Relaxed structures from a DFT study of Be on C's site in Si2CN4 (Aea2)

They can include metastable forms and reference structures, such as a clean host or a free molecule. Learned potentials proposed many of the starting structures, and made any amorphous part.

A periodic cell (BeC23N96Si48, charge +4), relaxed in r2SCAN:
168
Lattice="0 -13.9259 0 0 0 -14.5487 10.9346 -6.963 -7.2743" pbc="T T T"
N 10.83 -20.808 -21.605
N 10.211 -17.091 -21.04
Si 7.65 -18.062 -19.405
Si 8.727 -9.776 -19.382
Si 10.363 -16.7 -19.331
N 8.403 -8.136 -19.262
N 10.765 -15.078 -19.168
C 8.222 -6.944 -19.22
N 8.079 -5.75 -19.152
N 8.853 -17.078 -18.635
N 7.508 -10.728 -18.649
N 10.253 -10.112 -18.649
Si 7.706 -11.133 -16.988
Si 4.957 -9.84 -16.967
Si 10.412 -9.752 -16.956
Si 6.027 -4.242 -17.007
Si 8.694 -16.751 -16.944
N 8.109 -12.754 -16.766
C 8.178 -13.956 -16.729
N 10.764 -8.122 -16.727
C 5.44 -7.042 -16.688
N 5.636 -5.855 -16.731
N 8.231 -15.159 -16.626
N 5.226 -8.225 -16.569
N 7.518 -17.791 -16.221
N 10.231 -17.065 -16.224
N 6.18 -10.815 -16.226
N 3.45 -10.314 -16.213
N 8.902 -10.149 -16.226
N 4.81 -3.253 -16.249
N 2.836 -15.209 -16.054
Si 5.055 -16.873 -14.603
Si 6.078 -11.15 -14.553
Si 0.617 -10.622 -14.58
Si 3.36 -9.846 -14.574
Si 2.226 -4.266 -14.578
Si 7.727 -18.141 -14.546
Si 10.398 -16.705 -14.544
Si 8.755 -9.811 -14.543
C 5.45 -13.992 -14.355
N 2.916 -8.226 -14.369
Be 3.255 -15.38 -14.317
N 4.99 -15.147 -14.335
N 10.747 -15.089 -14.254
N 5.756 -12.848 -14.317
N 8.31 -8.213 -14.254
C 2.779 -7.034 -14.304
C 8.204 -7.015 -14.273
N 2.627 -5.838 -14.18
N 8.087 -5.815 -14.22
N 3.433 -3.17 -13.904
N 6.203 -17.758 -13.78
N 8.885 -17.109 -13.805
N 7.562 -10.817 -13.788
N 2.066 -10.743 -13.778
N 4.814 -10.252 -13.787
N 10.275 -10.13 -13.803
N 0.744 -3.788 -13.78
N 2.789 -15.046 -12.665
C 2.643 -13.878 -12.232
Si 3.277 -2.79 -12.175
Si 8.718 -16.749 -12.136
Si 7.699 -11.119 -12.094
Si 2.18 -11.027 -12.067
Si 4.966 -9.775 -12.127
Si 10.431 -9.78 -12.131
Si 0.551 -4.111 -12.063
Si 5.994 -4.138 -12.091
N 5.277 -8.124 -11.985
N 8.347 -15.128 -11.854
N 2.483 -12.744 -11.936
C 0.039 -6.929 -11.88
C 5.405 -6.927 -11.914
C 8.201 -13.931 -11.841
N 8.044 -12.736 -11.762
N 10.863 -8.18 -11.804
N 0.261 -5.744 -11.838
N 5.511 -5.727 -11.803
N 7.506 -17.719 -11.364
N 10.239 -17.13 -11.393
N 0.669 -10.711 -11.356
N 6.179 -10.711 -11.365
N 3.441 -10.133 -11.369
N 8.911 -10.12 -11.373
N 2.057 -3.64 -11.368
N 4.778 -3.065 -11.415
Si 7.639 -18.077 -9.689
Si 10.368 -16.77 -9.744
Si 4.945 -16.659 -9.702
Si 0.526 -11.069 -9.659
Si 5.988 -11.037 -9.686
Si 8.746 -9.758 -9.709
Si 3.268 -9.707 -9.688
Si 2.241 -4.063 -9.682
N 5.319 -15.038 -9.499
C 0.003 -13.891 -9.459
C 5.463 -13.842 -9.466
N 2.885 -8.08 -9.498
C 2.767 -6.881 -9.529
N 2.651 -5.681 -9.527
N 10.848 -15.202 -9.355
N 0.188 -12.701 -9.43
N 5.595 -12.647 -9.388
C 8.25 -6.955 -9.419
N 7.977 -5.783 -9.409
N 8.561 -8.124 -9.345
N 6.139 -17.65 -8.95
N 8.89 -17.128 -8.952
N 2.051 -10.681 -8.953
N 10.277 -10.23 -8.967
N 0.715 -3.748 -8.954
N 7.512 -10.686 -8.947
N 4.784 -10.047 -8.946
N 3.435 -3.072 -8.945
Si 8.676 -16.722 -7.298
Si 7.598 -11.106 -7.289
Si 2.214 -11.044 -7.273
Si 10.335 -10.175 -7.312
Si 4.924 -9.699 -7.261
Si 0.569 -4.126 -7.274
Si 5.963 -4.089 -7.266
Si 3.276 -2.728 -7.255
C 8.187 -13.909 -7.067
N 10.658 -7.978 -7.092
N 8.393 -15.095 -7.033
N 2.888 -15.045 -6.974
C 2.753 -13.848 -7.021
N 2.622 -12.652 -7.005
N 8.005 -12.719 -7.044
N 5.337 -8.096 -6.966
C 0.021 -6.939 -7.028
C 5.446 -6.896 -7.02
N 0.232 -5.753 -7.014
N 5.562 -5.698 -7.009
N 7.502 -17.691 -6.529
N 0.685 -10.722 -6.537
N 6.13 -10.703 -6.523
N 8.886 -10.197 -6.515
N 3.407 -10.05 -6.517
N 2.079 -3.736 -6.525
N 4.787 -3.087 -6.495
Si 0.531 -11.125 -4.882
Si 5.985 -11.08 -4.854
Si 2.245 -4.111 -4.859
Si 4.947 -16.682 -4.812
Si 3.255 -9.727 -4.837
C 0.045 -13.944 -4.599
C 5.494 -13.896 -4.557
N 0.179 -12.745 -4.581
N 5.605 -12.697 -4.582
C 2.783 -6.913 -4.566
N 2.727 -5.704 -4.556
N 5.382 -15.094 -4.45
N 2.844 -8.119 -4.499
N 6.13 -17.74 -4.11
N 2.052 -10.768 -4.104
N 4.776 -10.112 -4.094
N 0.702 -3.83 -4.125
N 3.389 -3.042 -4.059
Si 2.208 -11.178 -2.466
Si 0.557 -4.246 -2.489
Si 3.269 -2.871 -2.369
N 2.452 -12.899 -2.217
C 0.029 -7.041 -2.163
N 0.157 -5.843 -2.153
C 2.652 -14.032 -1.923
N 0.682 -10.8 -1.678
N 2.061 -3.904 -1.691

A periodic cell (BeC23N96Si48, charge -1, atomic moments summing to 0.7 μB), relaxed in r2SCAN with forces of up to 0.16 eV/Å left:
168
Lattice="0 -13.9259 0 0 0 -14.5487 10.9346 -6.963 -7.2743" pbc="T T T"
N 10.718 -8.394 -21.271
N 10.23 -16.917 -21.094
Si 7.655 -18.176 -19.391
Si 10.349 -16.704 -19.398
Si 8.746 -9.874 -19.443
N 8.319 -8.259 -19.184
C 8.155 -7.067 -19.162
N 7.963 -5.878 -19.069
N 10.579 -15.076 -19.002
N 8.865 -17.193 -18.65
N 7.509 -10.812 -18.657
N 10.239 -10.242 -18.657
Si 8.705 -16.794 -16.985
Si 7.677 -11.147 -16.981
Si 4.969 -9.786 -17.002
Si 10.401 -9.799 -17.009
Si 5.968 -4.161 -16.962
N 5.416 -8.172 -16.777
N 10.729 -8.151 -16.794
N 8.297 -15.17 -16.736
C 8.174 -13.971 -16.74
N 8.047 -12.772 -16.681
C 5.48 -6.969 -16.745
N 5.548 -5.768 -16.651
N 7.495 -17.759 -16.22
N 10.223 -17.133 -16.229
N 6.164 -10.769 -16.232
N 8.898 -10.171 -16.234
N 3.453 -10.092 -16.247
N 4.783 -3.144 -16.227
Si 10.382 -16.751 -14.561
Si 4.939 -16.703 -14.552
Si 8.748 -9.794 -14.562
Si 3.315 -9.686 -14.579
Si 2.246 -4.092 -14.551
Si 7.645 -18.083 -14.539
Si 6.006 -11.088 -14.549
Si 0.534 -10.985 -14.514
N 3.05 -8.04 -14.374
C 2.939 -6.843 -14.383
N 5.396 -15.097 -14.311
N 10.742 -15.115 -14.319
C 5.496 -13.897 -14.308
C 10.933 -13.924 -14.345
N 8.385 -8.161 -14.319
C 8.191 -6.972 -14.309
N 2.87 -5.643 -14.336
N 5.61 -12.698 -14.242
N 7.998 -5.783 -14.239
Be -0.001 0.001 -14.073
N 0.215 -12.492 -14
N 6.132 -17.702 -13.799
N 8.873 -17.114 -13.804
N 7.529 -10.75 -13.807
N 2.063 -10.541 -13.806
N 4.812 -10.09 -13.815
N 10.26 -10.144 -13.801
N 0.704 -3.969 -13.82
N 3.408 -3.045 -13.8
Si 2.186 -11.012 -12.169
Si 8.717 -16.754 -12.127
Si 7.666 -11.106 -12.129
Si 10.405 -9.788 -12.12
Si 4.941 -9.745 -12.134
Si 0.583 -4.182 -12.124
Si 5.975 -4.119 -12.121
Si 3.277 -2.71 -12.117
C 10.933 -20.886 -11.891
N 8.323 -15.129 -11.884
C 8.169 -13.934 -11.898
C 2.777 -13.819 -11.888
N 8.011 -12.739 -11.855
N 2.613 -12.627 -11.91
N 10.765 -8.154 -11.866
N 5.353 -8.13 -11.858
C 5.457 -6.93 -11.879
N 2.97 -15.008 -11.794
C -0.001 -6.962 -11.77
N 5.563 -5.73 -11.835
N 0.355 -5.81 -11.73
N 7.504 -17.728 -11.379
N 10.232 -17.1 -11.379
N 6.147 -10.731 -11.396
N 0.693 -10.645 -11.383
N 8.892 -10.159 -11.376
N 3.423 -10.074 -11.382
N 2.067 -3.693 -11.376
N 4.791 -3.116 -11.371
Si 7.66 -18.12 -9.706
Si 4.964 -16.724 -9.688
Si 10.369 -16.733 -9.696
Si 0.531 -11.088 -9.735
Si 5.964 -11.099 -9.728
Si 8.736 -9.839 -9.686
Si 3.255 -9.739 -9.707
Si 2.227 -4.092 -9.711
N 10.58 -15.075 -9.452
C 5.452 -13.916 -9.472
C 10.933 -13.923 -9.477
N 0.204 -12.736 -9.518
N 5.517 -12.713 -9.505
C 8.184 -7.02 -9.472
C 2.757 -6.915 -9.466
N 7.99 -5.83 -9.466
N 2.636 -5.716 -9.462
C -0.001 0.001 -9.548
N 5.385 -15.117 -9.376
N 8.363 -8.21 -9.43
N 2.884 -8.114 -9.407
N 6.15 -17.74 -8.953
N 7.48 -10.792 -8.973
N 2.034 -10.716 -8.96
N 4.768 -10.117 -8.958
N 0.71 -3.754 -8.954
N 8.877 -17.172 -8.948
N 10.225 -10.252 -8.943
N 3.438 -3.127 -8.946
Si 8.687 -16.793 -7.276
Si 7.617 -11.199 -7.305
Si 2.184 -11.092 -7.287
Si 4.926 -9.797 -7.275
Si 5.993 -4.182 -7.279
Si 0.551 -4.134 -7.286
Si 3.288 -2.802 -7.265
Si 10.399 -9.9 -7.238
N 8.065 -15.243 -7.057
C 7.993 -14.042 -7.107
N 7.881 -12.846 -7.102
N 2.936 -15.102 -6.965
C 2.741 -13.913 -7.034
N 2.546 -12.724 -7.041
N 5.324 -8.187 -6.968
C 5.436 -6.989 -7.035
N 0.189 -5.77 -7.042
N 5.536 -5.788 -7.038
N 7.524 -17.84 -6.526
N 6.12 -10.796 -6.541
N 0.672 -10.74 -6.527
N 8.869 -10.345 -6.532
N 3.403 -10.135 -6.533
N 2.06 -3.77 -6.53
N 4.801 -3.183 -6.525
Si 5.991 -11.14 -4.86
Si 3.267 -9.778 -4.855
Si 2.216 -4.13 -4.853
Si 4.958 -16.766 -4.847
Si 0.527 -11.096 -4.845
N 5.373 -15.156 -4.561
C 5.476 -13.956 -4.605
N 5.577 -12.755 -4.584
N 0.168 -12.729 -4.59
N 2.925 -8.144 -4.583
C 2.764 -6.949 -4.623
N 2.607 -5.755 -4.607
N 6.141 -17.769 -4.096
N 2.04 -10.724 -4.103
N 4.785 -10.154 -4.121
N 0.7 -3.783 -4.104
N 3.428 -3.155 -4.105
Si 2.196 -11.044 -2.412
Si 0.563 -4.15 -2.421
Si 3.273 -2.763 -2.432
N 2.945 -15.053 -2.192
C 2.749 -13.863 -2.198
N 2.569 -12.673 -2.156
N 0.353 -5.807 -2.175
N 0.708 -10.631 -1.669
N 2.055 -3.709 -1.674

A periodic cell (BeC23N96Si48, charge +1, atomic moments summing to 0.6 μB), relaxed in r2SCAN:
168
Lattice="0 -13.9259 0 0 0 -14.5487 10.9346 -6.963 -7.2743" pbc="T T T"
N 10.268 -17.429 -21.081
Si 7.654 -17.988 -19.42
Si 10.455 -16.843 -19.442
N 10.893 -15.192 -19.352
Si 8.761 -9.688 -19.395
C 8.234 -6.881 -19.171
N 7.996 -5.702 -19.227
N 8.482 -8.058 -19.06
N 8.921 -17.076 -18.667
N 7.52 -10.645 -18.662
N 10.241 -10.161 -18.637
Si 8.753 -16.71 -16.987
Si 7.671 -11.058 -16.995
Si 10.412 -9.78 -16.964
Si 6.016 -4.138 -16.991
Si 4.901 -9.768 -16.938
C 8.215 -13.887 -16.788
N 8.038 -12.694 -16.788
N 5.681 -5.78 -16.759
N 8.392 -15.079 -16.733
N 10.831 -8.156 -16.743
C 5.411 -6.955 -16.704
N 5.131 -8.126 -16.589
N 7.525 -17.679 -16.23
N 10.261 -17.078 -16.225
N 6.157 -10.717 -16.225
N 3.396 -10.278 -16.21
N 8.893 -10.119 -16.216
N 4.781 -3.187 -16.232
N 2.721 -15.18 -16.103
Si 7.71 -18.064 -14.553
Si 4.958 -16.821 -14.554
Si 0.535 -11.548 -14.554
Si 6.001 -11.141 -14.559
Si 2.155 -4.303 -14.56
Si 10.413 -16.712 -14.547
Si 3.193 -9.955 -14.531
Si 8.726 -9.78 -14.538
Be 1.875 -14.789 -14.385
N 0.736 -13.554 -14.439
N 5.646 -12.794 -14.359
N 0.24 -0.934 -14.434
N 10.769 -15.088 -14.289
C 5.466 -13.988 -14.329
N 8.343 -8.158 -14.261
C 2.535 -7.16 -14.29
C 8.226 -6.959 -14.315
N 2.344 -5.963 -14.289
N 8.112 -5.759 -14.309
N 5.258 -15.177 -14.246
N 2.697 -8.357 -14.236
N 3.459 -3.412 -13.854
N 6.188 -17.742 -13.799
N 8.907 -17.082 -13.782
N 2.052 -11.073 -13.793
N 7.504 -10.757 -13.793
N 4.743 -10.218 -13.802
N 10.242 -10.138 -13.79
N 0.702 -3.691 -13.802
N 2.652 -15.117 -12.706
Si 3.219 -2.857 -12.253
C 2.624 -13.991 -12.164
Si 8.755 -16.726 -12.101
Si 2.215 -11.208 -12.076
Si 7.671 -11.081 -12.106
Si 4.922 -9.771 -12.149
Si 10.42 -9.789 -12.114
Si 0.506 -4.149 -12.141
Si 5.981 -4.11 -12.115
N 5.199 -8.108 -11.97
C 0.07 -7.023 -12.03
N 0.197 -5.818 -11.951
C 8.231 -13.9 -11.854
C 5.392 -6.918 -11.905
N 8.458 -15.084 -11.819
N 8.005 -12.714 -11.828
N 10.856 -8.179 -11.833
N 5.571 -5.725 -11.791
N 2.572 -12.881 -11.728
N 7.489 -17.651 -11.362
N 10.261 -17.151 -11.352
N 6.168 -10.669 -11.36
N 3.424 -10.203 -11.381
N 8.9 -10.112 -11.366
N 2.02 -3.718 -11.378
N 4.731 -3.073 -11.427
N 0.704 -10.834 -11.347
Si 7.645 -17.999 -9.684
Si 10.471 -16.844 -9.667
Si 4.89 -16.645 -9.73
Si 0.544 -11.112 -9.65
Si 6.03 -11.016 -9.678
Si 3.274 -9.752 -9.713
Si 8.77 -9.711 -9.695
Si 2.206 -4.107 -9.7
N 5.158 -14.994 -9.526
C 5.422 -13.818 -9.484
N 2.869 -8.126 -9.539
C 2.737 -6.928 -9.533
N 2.605 -5.73 -9.482
C 0.032 -13.923 -9.422
N 5.662 -12.641 -9.394
N 8.435 -8.075 -9.443
C 8.195 -6.893 -9.449
N 7.956 -5.711 -9.396
N 0.182 -12.729 -9.323
N 6.139 -17.556 -8.953
N 4.799 -10.047 -8.95
N 8.922 -17.087 -8.948
N 2.072 -10.716 -8.942
N 7.552 -10.67 -8.935
N 10.296 -10.074 -8.946
N 0.692 -3.785 -8.936
N 3.405 -3.123 -8.944
Si 8.814 -16.741 -7.272
Si 2.245 -11.041 -7.261
Si 7.746 -11.027 -7.259
Si 4.969 -9.675 -7.273
Si 10.486 -9.552 -7.295
Si 0.549 -4.122 -7.252
Si 5.97 -4.007 -7.271
Si 3.241 -2.745 -7.264
C 5.467 -6.842 -7.056
N 2.825 -15.053 -7.037
N 8.689 -15.049 -7.011
C 2.738 -13.851 -7.03
C 8.407 -13.865 -7.026
N 2.652 -12.651 -6.963
N 8.145 -12.679 -6.996
N 5.328 -8.042 -7.014
C 0.03 -6.938 -7.02
N 0.231 -5.751 -6.963
N 5.603 -5.643 -7.044
N 7.488 -17.56 -6.53
N 0.713 -10.705 -6.533
N 6.204 -10.649 -6.533
N 3.45 -10.047 -6.52
N 8.947 -9.963 -6.543
N 2.049 -3.721 -6.491
N 4.751 -3.06 -6.484
Si 0.545 -11.111 -4.875
Si 6.008 -11.003 -4.859
Si 4.907 -16.63 -4.798
Si 3.261 -9.707 -4.84
Si 2.215 -4.086 -4.813
N 0.212 -12.751 -4.653
C 0.058 -13.945 -4.638
C 5.461 -13.821 -4.585
N 5.635 -12.631 -4.611
N 2.827 -8.094 -4.565
C 2.775 -6.887 -4.588
N 5.279 -15.012 -4.489
N 2.73 -5.68 -4.55
N 6.143 -17.629 -4.101
N 2.059 -10.739 -4.112
N 4.779 -10.053 -4.086
N 0.669 -3.84 -4.088
N 3.363 -3.019 -4.029
Si 2.214 -11.216 -2.479
N 2.689 -12.888 -2.399
Si 0.489 -4.216 -2.415
Si 3.218 -2.846 -2.316
C 0.053 -7.064 -2.164
N 0.049 -5.85 -2.168
N 0.064 -8.278 -2.106
C 2.716 -14.02 -2.032
N 0.677 -11.039 -1.677
N 2.036 -3.927 -1.683

A periodic cell (BeC23N96Si48, charge +3, atomic moments summing to 0.7 μB), relaxed in r2SCAN:
168
Lattice="0 -13.9259 0 0 0 -14.5487 10.9346 -6.963 -7.2743" pbc="T T T"
N 10.218 -17.141 -21.042
Si 7.614 -18.058 -19.404
Si 8.685 -9.845 -19.439
Si 10.389 -16.783 -19.342
C 8.272 -6.971 -19.193
N 7.927 -5.839 -19.185
N 10.78 -15.153 -19.138
C 10.881 -13.953 -19.128
N 8.758 -8.119 -19.136
Be 10.473 -8.325 -18.883
N 10.287 -10.081 -18.717
N 8.882 -17.184 -18.634
N 7.493 -10.719 -18.647
N 10.854 -8.123 -17.254
Si 8.711 -16.755 -16.961
Si 7.675 -11.104 -16.965
Si 4.955 -9.782 -16.984
Si 10.424 -9.822 -16.959
Si 5.973 -4.143 -16.963
N 8.381 -15.112 -16.778
C 8.234 -13.916 -16.783
N 8.103 -12.715 -16.75
N 5.322 -8.162 -16.702
C 5.461 -6.963 -16.729
N 5.612 -5.769 -16.699
N 7.494 -17.71 -16.224
N 10.236 -17.115 -16.222
N 6.173 -10.747 -16.225
N 3.445 -10.166 -16.228
N 8.907 -10.101 -16.245
N 4.766 -3.162 -16.226
Si 0.644 -10.614 -14.595
Si 3.35 -9.774 -14.565
Si 2.238 -4.181 -14.578
Si 7.655 -18.063 -14.544
Si 4.928 -16.734 -14.55
Si 10.398 -16.734 -14.538
Si 6.026 -11.119 -14.547
Si 8.741 -9.767 -14.541
N 5.277 -15.113 -14.259
N 10.772 -15.11 -14.306
C 5.457 -13.922 -14.302
C 10.922 -13.915 -14.332
N 5.627 -12.729 -14.282
N 2.846 -8.194 -14.299
N 8.37 -8.144 -14.321
C 2.739 -6.991 -14.324
C 8.201 -6.949 -14.324
N 2.602 -5.798 -14.282
N 8.046 -5.757 -14.286
N 0.013 -1.228 -14.187
N 6.14 -17.707 -13.804
N 8.876 -17.089 -13.812
N 7.542 -10.759 -13.811
N 2.081 -10.734 -13.785
N 4.82 -10.132 -13.794
N 10.265 -10.106 -13.815
N 0.696 -3.871 -13.811
N 3.406 -3.186 -13.806
N 0.125 -0.762 -13.109
Si 8.713 -16.734 -12.138
Si 2.229 -11.121 -12.091
Si 7.686 -11.11 -12.127
Si 4.957 -9.767 -12.115
Si 10.412 -9.76 -12.13
Si 0.565 -4.228 -12.133
Si 5.991 -4.14 -12.128
Si 3.265 -2.839 -12.13
N 2.789 -15.154 -11.861
C 2.729 -13.949 -11.909
C 8.206 -13.921 -11.875
N 2.606 -12.749 -11.906
C 5.451 -6.949 -11.875
N 8.353 -15.117 -11.842
N 8.062 -12.725 -11.841
N 5.296 -8.145 -11.844
N 10.79 -8.146 -11.845
N 0.035 -5.784 -11.793
N 5.598 -5.755 -11.845
N 7.509 -17.715 -11.384
N 10.24 -17.094 -11.398
N 0.686 -10.802 -11.36
N 6.166 -10.746 -11.385
N 3.429 -10.14 -11.371
N 8.893 -10.119 -11.387
N 2.047 -3.827 -11.38
N 4.776 -3.158 -11.383
Si 7.657 -18.083 -9.714
Si 4.941 -16.726 -9.707
Si 10.358 -16.707 -9.748
Si 0.557 -11.061 -9.661
Si 5.999 -11.106 -9.714
Si 3.285 -9.768 -9.692
Si 8.73 -9.768 -9.716
Si 2.231 -4.151 -9.691
C 0.075 -13.905 -9.599
C 5.469 -13.914 -9.457
C 10.922 -13.924 -9.454
N 5.312 -15.109 -9.43
N 10.769 -15.12 -9.386
N 0.213 -12.753 -9.373
N 5.623 -12.72 -9.417
N 2.878 -8.157 -9.423
N 8.408 -8.152 -9.373
C 2.721 -6.964 -9.443
C 8.222 -6.961 -9.436
N 2.55 -5.771 -9.404
N 8.05 -5.769 -9.417
N 6.149 -17.71 -8.958
N 8.879 -17.104 -8.956
N 7.521 -10.75 -8.97
N 10.26 -10.154 -8.972
N 4.795 -10.124 -8.953
N 3.425 -3.163 -8.96
N 2.066 -10.746 -8.942
N 0.709 -3.752 -8.944
Si 8.684 -16.746 -7.294
Si 2.215 -11.098 -7.257
Si 7.634 -11.139 -7.313
Si 10.393 -9.958 -7.311
Si 4.941 -9.771 -7.277
Si 0.538 -4.143 -7.259
Si 5.974 -4.15 -7.29
Si 3.266 -2.806 -7.28
N 2.868 -15.114 -7.019
N 8.394 -15.125 -6.975
C 2.733 -13.917 -7.034
C 8.222 -13.932 -7.026
N 2.583 -12.721 -6.998
N 8.071 -12.737 -7.005
N 5.354 -8.163 -6.978
C 5.476 -6.964 -7.025
N 0.133 -5.756 -7.035
N 5.619 -5.768 -6.996
N 8.873 -10.152 -6.553
N 7.505 -17.729 -6.528
N 6.152 -10.763 -6.531
N 0.687 -10.745 -6.532
N 3.428 -10.121 -6.525
N 2.057 -3.79 -6.538
N 4.781 -3.165 -6.533
Si 4.92 -16.739 -4.856
Si 0.531 -11.106 -4.857
Si 5.97 -11.126 -4.86
Si 3.266 -9.763 -4.851
Si 2.21 -4.144 -4.862
N 5.329 -15.128 -4.571
C 0.006 -13.914 -4.598
C 5.486 -13.936 -4.598
N 0.157 -12.719 -4.56
N 5.657 -12.743 -4.558
N 2.895 -8.149 -4.559
C 2.739 -6.954 -4.6
N 2.584 -5.76 -4.572
N 6.129 -17.724 -4.098
N 2.05 -10.745 -4.106
N 4.783 -10.14 -4.106
N 0.688 -3.787 -4.124
N 3.411 -3.161 -4.109
Si 0.548 -4.161 -2.463
Si 2.231 -11.123 -2.447
Si 3.256 -2.81 -2.435
C 2.682 -13.934 -2.166
N 0.143 -5.769 -2.162
N 2.839 -15.126 -2.145
N 2.508 -12.74 -2.112
N 0.69 -10.695 -1.692
N 2.05 -3.806 -1.69

A periodic cell (BeC23N96Si48, atomic moments summing to 1.3 μB), relaxed in r2SCAN:
168
Lattice="0 -13.9259 0 0 0 -14.5487 10.9346 -6.963 -7.2743" pbc="T T T"
N 10.872 -8.405 -21.519
N 10.225 -16.945 -21.066
Si 7.662 -18.118 -19.385
Si 10.373 -16.708 -19.373
Si 8.739 -9.832 -19.432
N 8.34 -8.2 -19.242
C 8.187 -7.007 -19.185
N 8.044 -5.811 -19.079
N 10.721 -15.103 -19.003
N 7.514 -10.768 -18.653
N 10.255 -10.156 -18.666
N 8.869 -17.127 -18.645
Si 8.714 -16.753 -16.972
Si 7.678 -11.113 -16.976
Si 4.959 -9.767 -16.996
Si 10.409 -9.781 -16.991
Si 5.979 -4.135 -16.965
N 8.336 -15.129 -16.711
C 8.191 -13.933 -16.731
N 8.044 -12.736 -16.69
N 5.356 -8.147 -16.746
N 10.768 -8.15 -16.748
C 5.469 -6.947 -16.738
N 5.585 -5.749 -16.669
N 7.5 -17.719 -16.224
N 10.235 -17.105 -16.232
N 6.166 -10.737 -16.232
N 3.451 -10.111 -16.239
N 8.899 -10.141 -16.234
N 4.783 -3.131 -16.226
Si 10.393 -16.738 -14.558
Si 6.01 -11.079 -14.554
Si 0.532 -10.902 -14.561
Si 8.747 -9.775 -14.558
Si 3.306 -9.71 -14.572
Si 2.256 -4.098 -14.562
Si 7.655 -18.069 -14.549
Si 4.945 -16.701 -14.548
C 2.88 -6.877 -14.382
N 2.799 -5.677 -14.359
N 5.363 -15.09 -14.281
N 10.771 -15.112 -14.299
C 5.49 -13.892 -14.31
N 5.619 -12.695 -14.275
N 0.042 -12.474 -14.308
N 8.374 -8.15 -14.3
N 2.984 -8.075 -14.349
C 8.198 -6.958 -14.316
N 8.024 -5.766 -14.271
Be 0.018 -13.917 -14.06
N 6.141 -17.7 -13.804
N 8.877 -17.099 -13.811
N 7.528 -10.738 -13.808
N 2.05 -10.594 -13.807
N 4.801 -10.099 -13.808
N 10.26 -10.129 -13.803
N 0.716 -3.932 -13.795
N 3.417 -3.079 -13.795
Si 2.193 -11.044 -12.157
Si 8.711 -16.746 -12.137
Si 7.674 -11.105 -12.134
Si 4.941 -9.76 -12.127
Si 10.41 -9.774 -12.124
Si 0.564 -4.166 -12.1
Si 5.986 -4.131 -12.13
Si 3.279 -2.759 -12.11
N 2.578 -12.681 -11.973
C 10.932 -20.877 -11.877
N 8.299 -15.128 -11.883
C 2.749 -13.871 -11.911
C 8.175 -13.93 -11.899
N 8.047 -12.731 -11.866
C 5.454 -6.945 -11.881
N 5.582 -5.747 -11.866
N 2.909 -15.063 -11.802
N 5.323 -8.142 -11.833
N 10.783 -8.148 -11.849
C 0.003 -6.956 -11.77
N 0.221 -5.772 -11.73
N 7.51 -17.732 -11.383
N 10.234 -17.08 -11.39
N 0.678 -10.723 -11.39
N 6.154 -10.743 -11.393
N 3.422 -10.114 -11.379
N 8.889 -10.136 -11.381
N 2.067 -3.745 -11.371
N 4.793 -3.14 -11.372
Si 7.662 -18.123 -9.711
Si 4.958 -16.741 -9.69
Si 10.347 -16.694 -9.72
Si 0.526 -11.095 -9.714
Si 5.977 -11.108 -9.723
Si 3.257 -9.763 -9.703
Si 8.744 -9.832 -9.692
Si 2.222 -4.121 -9.698
N 10.504 -15.034 -9.46
C 0 -13.919 -9.496
C 5.468 -13.929 -9.467
N 0.167 -12.726 -9.465
N 5.578 -12.728 -9.477
C 2.745 -6.942 -9.462
N 7.984 -5.84 -9.489
N 5.356 -15.127 -9.396
N 2.892 -8.138 -9.426
C 8.232 -7.017 -9.449
N 2.599 -5.745 -9.438
N 8.483 -8.195 -9.349
N 6.154 -17.744 -8.952
N 7.485 -10.762 -8.966
N 2.036 -10.733 -8.958
N 10.222 -10.312 -8.954
N 4.769 -10.139 -8.959
N 0.701 -3.769 -8.957
N 8.88 -17.173 -8.947
N 3.437 -3.155 -8.949
Si 8.683 -16.775 -7.282
Si 7.624 -11.166 -7.299
Si 2.187 -11.098 -7.281
Si 10.402 -9.972 -7.279
Si 4.925 -9.795 -7.28
Si 5.993 -4.176 -7.274
Si 0.543 -4.133 -7.282
Si 3.284 -2.803 -7.275
N 8.148 -15.197 -7.055
C 8.055 -13.999 -7.098
N 7.938 -12.802 -7.084
C 0.001 -6.954 -7.053
N 2.922 -15.105 -6.998
C 2.741 -13.914 -7.039
N 2.561 -12.722 -7.019
N 5.318 -8.18 -7.002
C 5.447 -6.983 -7.035
N 0.167 -5.76 -7.024
N 5.573 -5.785 -7.004
N 7.52 -17.797 -6.521
N 6.131 -10.776 -6.533
N 0.673 -10.743 -6.529
N 8.882 -10.287 -6.533
N 3.406 -10.131 -6.534
N 2.059 -3.771 -6.537
N 4.797 -3.177 -6.528
Si 4.953 -16.747 -4.854
Si 5.993 -11.117 -4.852
Si 3.263 -9.77 -4.858
Si 2.223 -4.127 -4.862
Si 0.524 -11.093 -4.85
N 5.364 -15.132 -4.589
C 5.483 -13.933 -4.607
N 0.146 -12.718 -4.572
N 5.604 -12.734 -4.56
N 2.893 -8.143 -4.578
C 2.76 -6.945 -4.624
N 2.629 -5.747 -4.612
N 6.145 -17.741 -4.099
N 2.046 -10.737 -4.107
N 4.783 -10.132 -4.118
N 0.702 -3.785 -4.115
N 3.428 -3.144 -4.11
Si 2.189 -11.035 -2.418
Si 0.588 -4.164 -2.444
Si 3.28 -2.744 -2.44
N 2.968 -15.023 -2.225
C 2.707 -13.848 -2.179
C 0.001 -6.947 -2.212
N 0.433 -5.823 -2.181
N 2.441 -12.674 -2.071
N 0.715 -10.546 -1.682
N 2.057 -3.685 -1.674
